Measurements on VO5P (Pnma) find a volume of 11.87 Å³/atom (diffraction). With r2SCAN+rVV10, we obtain for αII-VO5P an atomic volume of 11.3 A^3/atom.

With r²SCAN, we obtain for the (110) surface of Bi3O5 (C2/m) (ending in O over Bi) an average surface stress (fxx + fyy)/2 (positive in tension) of 0.8 N/m.

Calculations on Cl_S in DyKS2 (#166) (in the growth limit that most favours this defect) with r2SCAN+rVV10 with HSE06 band edges yield a defect formation energy with EF halfway between the VBM and CBM of -0.38 eV.

Calculations on the (101) surface of CeMnAsO (P4/nmm) (ending in Ce over MnO) with r²SCAN yield a γ_surf of 1.01 J/m2.

With HSE, we obtain for CuAu-I ordered In0.5Ga0.5As (100) (#115) (terminated by InAs over GaAs, from the bulk band edges) a CBM depth below vacuum of 4.35 eV.

Calculations on CoNi2Cl6 (#12) with r2SCAN+U+rVV10 yield an energy above the ground-state hull of 1 meV atom⁻¹ and a crystallographic density Dx of 3.55 g cm⁻³.

Calculations on LuGdO3 (001) (#62) (terminated by 2 O over O, from the bulk band edges) with r²SCAN yield a CBM depth below vacuum of 1.23 eV.

Calculations on V3AgO8 (10-1) (#11) (terminated by half a plane of Ag over O, from the bulk band edges) with HSE yield a CBM depth below vacuum of 4.67 eV.

Calculations on a random alloy of Ru0.25Cr0.75Si (P213) with r²SCAN yield an atomic volume of 12.5 A^3/atom.

With HSE, we obtain for a statistically disordered mixed crystal of InTa0.9Nb0.1O4 (#13) a calculated band gap of 5.21 eV.

Calculations on MoSr3O6 (001) (#14) (terminated by O over O and SrMo, from the bulk band edges) with r²SCAN yield a CBM depth below vacuum of 2.84 eV.

Calculations on B_Si in Al2BeSiN4 (#121) with HSE yield an ε(+2/0) − Ev of 0.89 eV, an Ec − ε(+2/0) of 3.80 eV, an ε(0/-1) − Ev of 1.56 eV and an Ec − ε(0/-1) of 3.13 eV.

Calculations on Lu_i in M-type TaLuO4 (#15) with HSE yield an ε(-2/-3) − Ev of 5.57 eV and an Ec − ε(-2/-3) of 0.15 eV.

Calculations on Vac_Cu in ZnCu2GeSe2S2 (#31) (in the growth limit that most favours this defect) with r2SCAN with HSE06 band edges yield a formation energy in the 0 charge state with the Fermi level at the valence band maximum of 0.88 eV and a formation energy in the -1 charge state with the Fermi level at the valence band maximum of 0.94 eV.

With r2SCAN with HSE06 band edges, we obtain for GaAgGeS4 (#82) a p-type pinning energy E_pin(p) − E_VBM of 0.75 eV and an n-type Fermi-level limit below the conduction band edge of 1.02 eV.

Calculations on the Hf_Ge–F_O complex in alpha-quartz GeO2 (#152) with r²SCAN yield a metastable ε(+1/0) − Ev of 3.80 eV.